Simulation summary

Calculations on Sc3GeS2 (Immm, no. 71) with r²SCAN+rVV10 yield an atomic volume of 18.7 Å³/atom. Calculations on Sr3MgZn3 (Imm2) with r²SCAN yield an atomic volume of 30.8 Å³/atom. Calculations on cubic GeTe (Fm-3m) (no spin) with rev-vdW-DF2 yield an atomic volume of 26.8 Å³/atom. In experiments on GeTe (Fm-3m), the volume is 27.16 Å³/atom (diffraction). Calculations on ScNb2O6 (P42/mnm) with r²SCAN yield an atomic volume of 11.9 Å³/atom. Calculations on Zr2GeTe (P63/mmc, no. 194) with r²SCAN yield an atomic volume of 22.7 Å³/atom. Calculations on CrAlCa2O5 (Ima2, no. 46) with r²SCAN yield an atomic volume of 11.7 Å³/atom. Calculations on Zn3Pd2Ce (P6/mmm, no. 191) with r²SCAN yield an atomic volume of 17.7 Å³/atom. With HSE06, we obtain for schafarzikite-type MgSb2O4 an atomic volume of 15.5 Å³/atom.